Computed values

Crystal & Space group & System & Method & Remark & Result & experimental value \\
\hline
InAg3O2 & R-3m & - & DFT-PBEsol & doubtful: it relaxed to a cell whose proportions differ from the given one's by over 8% & average volume per atom 18.2 Å³/atom & - \\
rhombohedral magnesium manganese titanium oxide MgMnTi$_2$O$_6$ & R3 & - & DFT-PBE & - & maximum site-projected spin moment 4.320 μ_B & - \\
ScVAs2Br2 & Pm & +1.5% uniaxial strain along [010], other dimensions held & GW (G0W0 from PBE) & - & calculated smallest direct gap 1.110 eV & - \\
h-BN-type magnesia & - & - & rigid-ion Morse (force field) & - & min. optical phonon freq. at Γ (imag. as negative) 258.6 1/cm & - \\
tetragonal intermetallic AgAl$_3$ & P4/mmm & - & EAM (force field) & - & average volume per atom 16.6 Å³/atom & - \\
Ag2In & P63/mmc & - & PET-OMat-S (machine-learned potential) & - & ΔE$_f$ -0.01 eV/atom & - \\
ZnTe & F-43m & +2.4% biaxial strain in the (001) plane & PBEsol+D3 & - & electron effective mass m* 0.06 mₑ & unstrained ZnTe (F-43m): electron mass = 0.124 m_e (conduction band edge) \\
D03-ordered triiron aluminide & - & at 5 GPa & DFT-r2SCAN & - & average band velocity magnitude at E$_F$ 3.044 10⁵ m/s; maximum site-projected spin moment 2.532 μ_B & Fe3Al (D03, Fm-3m) at ambient pressure: ordered moment = 1.46 μB (for Fe, Fe1 site) \\
monoclinic magnesium metasilicate & Cm & - & TASK & - & electron effective mass m* 0.52 mₑ & - \\
rhombohedral indium gallium oxide InGa$_3$O$_6$ & R$\bar{3}$ & - & DFT-PBE & doubtful: it includes the strain energy of another functional's geometry & ΔE$_f$ -1.70 eV/atom & - \\
rhombohedral Hg$_2$AsI & R$\bar{3}$m & - & PET-MAD-S 1.6 (machine-learned potential) & - & average volume per atom 27.7 Å³/atom & - \\
trigonal Pb$_2$SiGe$_3$ & P3m1 & - & r2SCAN+rVV10 & - & ΔE$_f$ 0.32 eV/atom & - \\
Sc4AlGaN6 & P4/nmm & -1.5% biaxial strain in the (100) plane & DFT-PBEsol & - & average volume per atom 10.3 Å³/atom & - \\
W$_2$S$_3$Se & - & 2D sheet, -1% biaxial strain in its plane & DFT-HSE06 & doubtful & E$_{vac}$ − E$_{VBM}$ 6.11 eV & - \\
monoclinic MgSnGe$_2$N$_4$ & Cm & - & DFT (LDA) & - & electron effective mass m* 0.54 mₑ & - \\
ZrTaNb4N6 & C2/m & - & PET-OMat-S (machine-learned potential) & - & min. optical phonon freq. at Γ (imag. as negative) -34.36 1/cm & - \\
trigonal SnSi$_5$C$_6$ & P3m1 & - & GFN1-xTB (tight binding) & - & stiffness matrix element C13 82.82 GPa; stiffness matrix element C33 425.6 GPa; stiffness matrix element C44 96.19 GPa & - \\
cubic yttrium iron telluride YFeTe$_3$ & Pm$\bar{3}$m & - & DFT (LDA) & - & density of states N(E) averaged over approximately E$_F$ ± 0.2 eV 1.391 states/eV per atom; spin polarization ratio near the Fermi energy -53.01 %; maximum site-projected spin moment 1.344 μ_B & - \\
Sb2Se2Te & R3m & -1% biaxial strain in the (0001) plane & PBE+D3(BJ) & - & ε$_{zz}$ (z normal to the (0001) plane) 1.093 % & - \\
trigonal intermetallic RuCuNi & P3m1 & - & PET-OMat-S (machine-learned potential) & - & ΔE$_f$ 0.17 eV/atom & - \\
monoclinic intermetallic BaZrAl$_8$ & C2/m & +3.6% uniaxial strain along [010] & LAK & - & density of states N(E) averaged over approximately E$_F$ ± 0.2 eV 0.341 states/eV per atom & - \\
hexagonal ScB$_2$N$_3$ & P6$_3$/mmc & on the lattice of AlB2N3 & DFT (LDA) & - & density of states N(E) averaged over approximately E$_F$ ± 0.4 eV 0.232 states/eV per atom & - \\
hexagonal intermetallic TaMn$_2$ & P6$_3$/mmc & - & DFT-PBE & - & density of states N(E) averaged over approximately E$_F$ ± 0.4 eV 1.402 states/eV per atom & - \\
cubic zinc tantalum oxide Zn$_2$Ta$_2$O$_7$ & Fd$\bar{3}$m & - & DFT-PBE & - & hole eff. mass (directional harmonic avg.) 1.271 mₑ; G$_{Hill}$ 73.03 GPa; aggregate Young's modulus Y (VRH) 187.5 GPa; stiffness matrix element C11 262.1 GPa; stiffness matrix element C12 85.52 GPa & - \\
monoclinic GeSiN$_2$O & P2$_1$ & +2.25% biaxial strain in the (100) plane & DFT-PBEsol & - & calculated band-gap energy 3.24 eV & - \\
cubic tantalum mononitride & - & - & DFT-PBE & - & average volume per atom 10.8 Å³/atom & TaN (P6/mmm): volume = 11.28 Å³/atom (diffraction) \\
tetragonal SnGeN$_2$ & I$\bar{4}$2d & - & DFT-r2SCAN & doubtful & density of states N(E) averaged over approximately E$_F$ ± 0.2 eV 0.023 states/eV per atom & - \\
rutile vanadium dioxide & - & no spin & rSCAN & - & calculated band-gap energy 0.00 eV & VO2 (phase not stated): band gap = 0.6 eV (insulating phase) \\
germanium-I & - & - & CHGNet 0.3.0 (machine-learned potential) & - & empirically predicted hardness H$_V$ 0.325 GPa; isotropic aggregate V$_P$ 3.490 km s⁻¹; polycrystalline transverse sound velocity 0.653 km s⁻¹; θ$_D$ from the mean sound velocity 77.18 K & Knoop hardness = 800 kgf/mm² (diamond, 298 K), longitudinal speed of sound = 5.32 km/s, transverse speed of sound = 3.18 km/s (298 K, quasi-isotropic), Debye temperature = 360 K (diamond type) \\
rhombohedral Ag$_2$SeP & R$\bar{3}$m & - & DFT-PBE & - & calculated band-gap energy 0.00 eV & - \\
orthorhombic CsGaBrF$_2$ & Imm2 & - & PET-MAD-S 1.6 (machine-learned potential) & without LO-TO splitting & highest optical phonon frequency at Γ 616 1/cm & - \\
NbSiBi & P4/nmm & - & PET-OMat-S (machine-learned potential) & - & K$_0$ 110 GPa & - \\